Calculated properties

| Crystal | Symmetry | Case | Functional | Remark | Highest zone-center phonon frequency [cm-1] | expt. |
|---|---|---|---|---|---|---|
| TiCuAl6 | No. 123 | - | PET-OMAD-S (machine-learned potential) | without LO-TO splitting | 345 | - |
| CoSi | C2/m | - | PET-OMAD-S (machine-learned potential) | without LO-TO splitting | 435 | CoSi (P213): highest zone-centre phonon = 420 cm⁻¹ (single crystal, infrared reflectivity) |
| Zn3Cu | Pmmm | - | PET-OMAD-S (machine-learned potential) | without LO-TO splitting | 213 | - |
| alpha-quartz germanium oxide | - | +0.8% uniaxial deformation along [1-100] | PBEsol | without LO-TO splitting | 904 | unstrained GeO2 (P3121): highest zone-centre phonon = 960 cm⁻¹ (Raman) |